According to DFT (r2SCAN), Ra2YAuO6 (space group Fm-3m) has a magnetic moment of 0.00 μB/atom.
According to DFT (r2SCAN), CsNb2O4 (space group Pmm2) has a formation energy of -2.57 eV/atom.
According to r2SCANh, NaLiCdSe2 (space group P3m1) has a theoretical band gap of 2.21 eV.
According to r2SCAN+rVV10, RbCoO2 (space group I-42d) has an energy above competing phases of 12 meV/atom.
At the r2SCAN+rVV10 level, IrSbTe (space group Pca21) shows a magnetic moment of 0.00 μB/atom.
As measured, BaAl2O(BO3)2 (R32) has an optical gap of 6.19 eV. At the DFT (r2SCAN) level, BaAl2O(BO3)2 (space group Cm) shows a theoretical band gap of 5.16 eV.
According to DFT (PBE), Mn3FeB4 (space group Imm2) has a largest atomic moment of 1.72 μB, a magnetisation of 1.20 T, a size of the spin polarisation at Fermi level of 18 % and a lead of parallel spins over the best other order of 8 meV per magnetic atom.
According to hybrid DFT (HSE06), cesium metaphosphate (CsPO3) (space group P21) has a theoretical least direct gap of 7.15 eV.